DFT results

crystal & space group & case & method & remark & volume [Å3/atom] & experimental value \\
\hline
FeCo2Ni4Au & Pmm2 & -2% biaxial strain in the (100) plane & DFT (PBEsol) & - & 11.1 & - \\
cubic perovskite KNiF3 & - & +0.8% biaxial strain in the (001) plane & DFT (PBEsol) & doubtful & 12.5 & - \\
ScZnAlO4 & R3m, rhombohedral & -2% biaxial strain in the (0001) plane & PET-MAD-S 1.6 (machine-learned potential) & - & 10.5 & - \\
Ga5AlAs5Sb & P3m1, trigonal & - & DFT (PBEsol) & - & 23.7 & - \\
YbHfWO6 & P4mm, tetragonal & - & PET-OMat-S (machine-learned potential) & - & 14.0 & - \\
Au2In & P6_3/mmc, hexagonal & - & MACE-MPA-0 (machine-learned potential) & - & 19.8 & - \\
HgZnAsI & P3m1 & - & PET-MAD-S 1.6+D3(BJ) (machine-learned potential) & - & 28.9 & - \\
W4Ag3 & Fmm2, orthorhombic & -1.5% uniaxial strain along [001] & DFT (r2SCAN) & - & 16.3 & - \\
Ti3AlN4 & Pm-3m & - & DFT (PBE) & - & 9.4 & - \\
YGa2AlN4 & I-4m2 & - & PET-OMAD-S (machine-learned potential) & - & 10.7 & - \\
Au2Bi & P6_3/mmc, hexagonal & at 0.5 GPa & SevenNet-0 (machine-learned potential) & - & 22.4 & Au2Bi (Fd-3m) at ambient pressure: volume 20.87 Å³/atom (diffraction) \\
Pb2SnHfO6 & R3m, rhombohedral & - & SevenNet-0 (machine-learned potential) & - & 14.4 & - \\